Computed values

| Compound | Symmetry | Case | Theory | Remark | ΔHf [eV/atom] | expt. |
|---|---|---|---|---|---|---|
| rhombohedral CdSiP2 | No. 160 | - | PBEsol | - | 0.0 | CdSiP2 (I-42d): formation enthalpy = -108.8 kJ/mol |
| monoclinic NbWSe4 | No. 8 | 2D sheet, 1 layer | PBE+D3(BJ) | - | -0.6 | - |
| Cs2TiBrI5 | I4mm | - | LDA | - | -1.6 | - |
| rhombohedral MnVO3 | No. 161 | - | LAK | doubtful: it includes the strain energy of another functional's geometry | -2.5 | - |
| tetragonal Ni2Cu3 | No. 139 | - | PBEsol | - | 0.0 | - |
| triclinic ordered Sn0.5Si0.5 | No. 1 | - | PBEsol | - | 0.2 | - |
| cubic MnFe3 | No. 221 | - | LDA | doubtful | -0.1 | - |
| hexagonal SrHfSi3O9 | No. 188 | - | LDA | doubtful: it includes the strain energy of another functional's geometry | -3.4 | - |
| Ni6CdHg2Pb3 | P-6m2 | - | PET-OMat-S (machine-learned potential) | - | 0.1 | - |
| InS | P63/mmc | - | PBE+D3(BJ) | - | -0.6 | InS (Pnnm): formation enthalpy = -138.1 kJ/mol, or -0.7157 eV/atom (298.15 K) |
| tetragonal ordered SrZr0.5Ti0.5O3 | No. 87 | - | PBEsol | - | -3.3 | - |
| Cs3Mg3Br7Cl2 | C2/m | - | SevenNet-0 (machine-learned potential) | - | -1.8 | - |
| hexagonal BaSrH3NO6 | No. 174 | - | PW91 | - | -1.7 | - |
| monoclinic MgPb3I8 | No. 10 | - | PET-OMat-S+D3(BJ) (machine-learned potential) | - | -1.0 | - |
| xenotime-type ScAsO4 | - | - | rSCAN | doubtful: it includes the strain energy of another functional's geometry | -2.4 | - |
| Zr3Ru2WSi3 | Amm2 | - | PBEsol | doubtful: it includes the strain energy of another functional's geometry | -0.9 | - |
| trigonal Cd6Te5Se | No. 157 | - | PBEsol | doubtful: it includes the strain energy of another functional's geometry | -0.4 | - |
| tetragonal Ca2TiSnO6 | No. 123 | - | BLYP | - | -2.7 | - |
| monoclinic Ca2SnP2Cl2 | No. 6 | - | PET-OMat-S (machine-learned potential) | - | -1.3 | - |
| monoclinic InGaAlSbAs2 | No. 6 | - | r²SCAN | - | -0.4 | - |
| R-Nb2O5 | - | - | PBEsol | - | -2.8 | Nb2O5 (high-temperature form, P2/m): formation enthalpy = -454 kcal/mol (298 K) |
| GaAl3Sb3As | Amm2 | - | r2SCAN+D3(BJ) | doubtful: it includes the strain energy of another functional's geometry | -0.3 | - |
| monoclinic Nb6C5 | - | - | PBE | - | -0.7 | - |
| PtNiGeSi | Pmn21 | - | PBE | doubtful: it includes the strain energy of another functional's geometry | -0.4 | - |
| trigonal B6N3SbP2 | No. 157 | - | PBE | - | 0.2 | - |
| orthorhombic SnMoS4 | No. 59 | 2D sheet, 1 layer | PBE+D3(BJ) | - | -0.3 | - |
| B2 RhAl | No. 221 | - | MACE-MPA-0 (machine-learned potential) | - | -1.1 | formation enthalpy = -212.7 kJ/mol (powder, direct synthesis calorimetry) |
| tetragonal ordered Hf0.5Zr0.5NbO4 | No. 121 | - | PBE | doubtful: it includes the strain energy of another functional's geometry | -2.9 | - |
| rhombohedral In2ScGaO6 | No. 146 | - | MACE-MPA-0 (machine-learned potential) | - | -2.2 | - |
| rhombohedral ordered Ga0.5Al0.5P | No. 160 | - | PET-OMAD-S (machine-learned potential) | - | -0.5 | - |
| cubic Pt3Hg | No. 221 | - | r²SCAN | doubtful | 0.0 | - |
| MgAgAs-type LuNiSb | - | - | MACE-MPA-0 (machine-learned potential) | - | -0.9 | - |